Simulation summary

## ZnGaYLa in No. 216
HSE06 results
lowest optical-branch frequency at the BZ center (negative for an imaginary mode): 114.5 cm⁻¹

## MoLi<sub>3</sub>O<sub>3</sub>F<sub>3</sub> in No. 146, (0001) in-plane biaxial strain of +1%
PBEsol+DMFT results
maximum PM-phase persistent d-shell moment: 0.017 μB
largest unscreened (instantaneous) d-shell local moment: 1.538 μB

## WC-type vanadium nitride
PBEsol results
mean density of states in a window of roughly ±0.4 eV centred on E<sub>F</sub>: 0.244 states/eV per atom
Voigt–Reuss–Hill shear modulus: 279.7 GPa
VRH-averaged elastic modulus E: 667.6 GPa
second-order elastic constant C<sub>11</sub>: 668.8 GPa
second-order elastic constant C<sub>12</sub>: 207.7 GPa
second-order elastic constant C<sub>13</sub>: 145.4 GPa
observed: VN (NaCl type, Fm-3m): shear modulus = 142 GPa, Young's modulus = 357 GPa

## silver tetraiodozincate in No. 82
LDA results
calculated E<sub>g</sub>^dir: 1.868 eV

## BiLaBa<sub>2</sub>O<sub>6</sub> in No. 225
MACE-MPA-0 (machine-learned potential) results
cell volume per atom: 17.8 Å3/atom

## RhRb<sub>3</sub>H<sub>6</sub> in No. 225, ε_[110] = -1.6%, uniaxial
PBEsol results
calculated E<sub>g</sub>^dir: 2.991 eV

## PbSrLi<sub>2</sub>Sb<sub>2</sub> in No. 164
PBEsol+D3(BJ) results
strong-absorption onset (α = 10 μm⁻¹): 0.858 eV
reflectivity at 589 nm: 59.12 %
n at 589 nm: 4.215
Im(ñ) at 589 nm: 3.747
n at 193 nm: 0.938
Im(ñ) at 193 nm: 1.998

## Tl<sub>2</sub>CuPSe<sub>2</sub> in No. 119
r2SCAN results
cell volume per atom: 26.4 Å3/atom

## Hf2CN4 in P-3m1
PBEsol results
static dielectric constant: 17.5

## PtCuCaSi<sub>2</sub> in No. 119, (001) in-plane biaxial strain of +1.2%
HSEsol results
cell volume per atom: 16.7 Å3/atom

## RbGeH<sub>2</sub> in No. 5
HSE06 results
calculated E<sub>g</sub>^dir: 2.728 eV
hole effective mass m<sub>h</sub>* harmonically averaged over directions: 1.811 mₑ
Voigt–Reuss–Hill shear modulus: 2.87 GPa
VRH-averaged elastic modulus E: 7.77 GPa
VRH Poisson's ratio: 0.356
longitudinal sound velocity v<sub>l</sub> (polycrystalline): 2.215 km s⁻¹

## full-Heusler GaCo<sub>2</sub>Fe, (001) in-plane biaxial strain of +0.8%
HSE03 results
calculated VBM–CBM gap: 0.00 eV
observed: unstrained GaCo2Fe (Fm-3m): band gap = 0 eV (metallic, no gap)